Simulation summary

Within r2SCAN, Fe6Pd [P4/nmm] is found to have a heat of formation of -0.03 eV per atom.
Within r2SCAN+rVV10, NiCuAuSe [P21/m] is found to have an average volume per atom of 15.3 Å3/atom.
MgMnSn [P4/nmm, No. 129] was studied in r2SCAN, where its bulk modulus B equals 54 GPa.
full-Heusler Fe2SnTi was studied in r2SCAN, where its highest magnetic moment on any atom equals 2.18 μB, its saturation magnetic polarisation J_s equals 0.00 T and its absolute spin polarisation at the Fermi level equals 0.00 %.
Within PET-MAD, harmonic, on a structure that the potential relaxed and DFT didn't, Sr2YBiSe5 [C2/m] is found to have a frequency of the softest zone-centre optic mode with a machine-learning interatomic potential (negative when imaginary) of 43 1/cm, an ω_max(Γ) (MLIP, no LO-TO splitting) of 187 1/cm, a lowest phonon frequency at cell-doubling wavevectors from a machine-learning potential (negative if imaginary) of 25 1/cm, a largest imaginary phonon frequency from a machine-learning potential (given as negative, 0 if none) of 0 1/cm, a phonon ω_max (MLIP) of 212 1/cm and a mean phonon frequency ⟨ω⟩ (MLIP) of 116 1/cm.
Ag2MnSSe3 [Pmn2_1, No. 31] was studied in r2SCAN+rVV10, where its ρ_calc equals 5.64 g/cc, its formation energy with respect to competing phases equals 82 meV per atom, its E_coh equals 3.30 eV per atom and its density of states at the Fermi level equals 0.43 per eV per atom.
Within r2SCAN+U+rVV10, BiFe3O6 [Pm] is found to have an average volume per atom of 13.4 Å3/atom.
Within r2SCAN+U, La7Mo7O30 [R-3, No. 148] is found to have an average volume per atom of 13.2 Å3/atom.
B6F40Mg3Si4 [P-3, No. 147] (gap: G0W0, wavelength: 150, thickness: 500) was studied in G₀W₀@r2SCAN, where its calculated G0W0 band gap used for the scissor correction of the spectrum equals 13.94 eV.
MnO2 [Fd-3m] was studied in r2SCAN+U, where its highest magnetic moment on any atom equals 2.70 μB and its energy by which FM order is favored over the best competing order equals 5 meV per magnetic atom. Experiment gives MnO2 (rutile, P42/mnm) an ordered moment of 2.34 μB (for Mn, neutron scattering).
Ni4Sn7As6 [R-3] was studied in r2SCAN, where its bulk modulus B equals 92 GPa.
Within r2SCAN, CCr2Re [R-3m, No. 166] is found to have a highest magnetic moment on any atom of 0.77 μB, a saturation magnetic polarisation J_s of 0.00 T, an absolute spin polarisation at the Fermi level of 0.00 % and an energy by which FM order is favored over the best competing order of -14 meV per magnetic atom.